compound  symmetry  system  theory  remark  result  measured
monoclinic InSe2  #12  -  a fit to the RPA's screening (on r2SCAN's bands)  -  inverse range of the dielectric screening 1.21 Å⁻¹  -
orthorhombic Mo2NbHg2KTe2Se4  #63  -  r2SCAN+rVV10  -  average volume per atom 24 Å^3/atom  -
monoclinic CaSrNaGeN3  #12  gap: G0W0, wavelength: 193, period: 100, width: 30, height: 150  Meep, on r2SCAN with the gap of G0W0 from r2SCAN  -  wire grid polarizer contrast ratio at 193 nm 42.4 dB; 193 nm transmittance as a wire-grid polarizer 26 %  -
orthorhombic CuTe5  #63  -  r2SCAN, intrinsic part, bands filled at 300 K  -  spin-Hall conductivity (SHC) at the r²SCAN level -119 ħ/e S/cm; r²SCAN intrinsic SHC for a spin current polarized along its flow direction 586 ħ/e S/cm  -
monoclinic WHg2O4  #15  -  r2SCAN with independent particles and HSE06's gap, where absorption reaches 1 per μm  by direct transitions alone, 0.24 eV above the indirect gap  E(α = 1 μm⁻¹) 3.50 eV  -
orthorhombic CuGeO3  -  -  r2SCAN  -  bulk modulus B 49 GPa  bulk modulus = 40 GPa (energy-dispersive synchrotron X-ray diffraction)
cubic YbS2  #205  temperature: 300  Boltzmann equation in the hybrid HSE06  -  average lattice thermal conductivity at 300 K (HSE06) 2.4 W/m-K; lattice thermal conductivity along the least conductive direction at 300 K (BTE, HSE06) 2.35 W/m-K; lattice thermal conductivity anisotropy ratio κ_max/κ_min at 300 K (BTE, HSE06) 1.00; mode-averaged relative phonon linewidth ⟨Γ/ω⟩ (HSE06 + BTE, 300 K) 1.90 %; relative coherence contribution to the lattice thermal conductivity at 300 K (BTE, HSE06) 4.30 %  -
hexagonal Re3W  #194  -  r2SCAN  -  average volume per atom 15 Å^3/atom  -
tetragonal ordered BeTe0.5Se0.5  #122  temperature: 300  Boltzmann equation in the hybrid HSE06  -  orientationally averaged κ_ph at T = 300 K from the BTE with HSE06 force constants 46.54 W/m-K; lattice thermal conductivity along the least conductive direction at 300 K (BTE, HSE06) 46.04 W/m-K; lattice thermal conductivity anisotropy ratio κ_max/κ_min at 300 K (BTE, HSE06) 1.03; mode-averaged relative phonon linewidth ⟨Γ/ω⟩ (HSE06 + BTE, 300 K) 0.20 %; relative coherence contribution to the lattice thermal conductivity at 300 K (BTE, HSE06) 0.00 %  -
Cs5Ta4ReOF28  P1  -  r2SCAN+rVV10  -  bulk modulus B 18 GPa  -
cubic Bi4Ba3O12  #229  -  r2SCAN  -  ΔE_f -1.7 eV per atom  -
ScMg4Hf3Ir8  Pm-3m  -  r2SCAN  -  average volume per atom 16 Å^3/atom  -
Hf3GeO8  I-42m  -  PBE0  -  electronic band gap at the PBE0 level 7.15 eV  -
trirutile VTa2O6  -  double counting: following, bands: r2scan, kelvin: 600, wavelength: 633  r2SCAN+DMFT at 600 K with no U on the anions, paramagnetic, at long wavelengths  -  long-wavelength refractive index from DMFT 2.29  -
monoclinic Cr2N  #14  -  r2SCAN  -  maximum atomic magnetic moment μ_max 2.11 μ_B; magnetisation μ_0M 0.00 T; absolute value of the spin polarization at E_F 0.00 %; FM stabilisation energy against the most favourable competing order -303 meV per magnetic atom  -
tetragonal AlInBeS4  #82  -  r2SCAN+rVV10  -  average volume per atom 20 Å^3/atom  -